Calculated properties

ScSbO₃ [R3m]
functional: r²SCAN+rVV10
energy of formation: -2.61 eV/atom

CsRb₂VTe₄ [Pnma]
functional: r²SCAN+rVV10
energy of formation: -0.96 eV/atom

LiMgSn [F-43m]
functional: r²SCAN+rVV10
energy of formation: -0.20 eV/atom

Sc2Nb4Zn [I4/mmm]
functional: DFT (PBEsol)
energy of formation: -0.03 eV/atom

NdCrOS₂ [C2/m]
functional: r2SCAN meta-GGA
energy of formation: -2.23 eV/atom

Fe₂TaO₅ [P-1]
functional: r²SCAN+U
energy of formation: -2.28 eV/atom

LaLuTi₂O₅S₂ [I4mm]
functional: r2SCAN meta-GGA
energy of formation: -3.15 eV/atom

GeS₂ [P4₂/nmc]
functional: r²SCAN+rVV10
energy of formation: -0.37 eV/atom
experiment: GeS2 (P21/c): formation enthalpy -125 kJ/mol, or -0.431 eV per atom (at 298 K, by fluorine bomb calorimetry)

W₃O₆(BO₃)₂ [P1]
functional: r²SCAN+U
energy of formation: -2.26 eV/atom

La₃Ga₃Al₂SnO₁₄ [P321]
functional: r2SCAN meta-GGA
energy of formation: -2.91 eV/atom

CuGaGeSiAs₄ [I-4]
functional: r2SCAN meta-GGA
energy of formation: -0.19 eV/atom

NaGa₃SnP₄ [P3m1]
functional: r²SCAN+rVV10
energy of formation: -0.45 eV/atom

Fe₄CoAlSi₄ [R3m]
functional: DFT (PBEsol)
energy of formation: -0.61 eV/atom

Hf₄TaMo₇ [R-3m]
functional: r2SCAN meta-GGA
energy of formation: -0.17 eV/atom

Sm4MgGa6Al6 [Im-3m]
functional: r2SCAN meta-GGA
energy of formation: -0.53 eV/atom

LiAl₇ [P4/mmm]
functional: r2SCAN meta-GGA
energy of formation: -0.03 eV/atom

Te₃SeO₈ [P-1]
functional: HSE06+D3
energy of formation: -0.92 eV/atom

MgZrTe2IBr [P3m1]
functional: r²SCAN+rVV10
energy of formation: -1.24 eV/atom

LiBe₂GaSe₄ [Pmn2₁]
functional: r²SCAN+rVV10
energy of formation: -0.96 eV/atom

LaPr₄Ga [P-3m1]
functional: r2SCAN meta-GGA
energy of formation: -0.13 eV/atom

LiMgTa₂HO₄ [P-6c2]
functional: r2SCAN meta-GGA
energy of formation: -2.23 eV/atom

In₃SnO₆ [P-1]
functional: r²SCAN+rVV10
energy of formation: -1.79 eV/atom

Y4HgMo3O16 [P2/c]
functional: r2SCAN meta-GGA
energy of formation: -2.79 eV/atom

alpha-V2O5 [Pmmn]
functional: r²SCAN+U+rVV10
energy of formation: -2.26 eV/atom
experiment: formation enthalpy -1551 kJ/mol, or -2.296 eV/atom (powder, 298 K, standard enthalpy quoted from the CRC Handbook)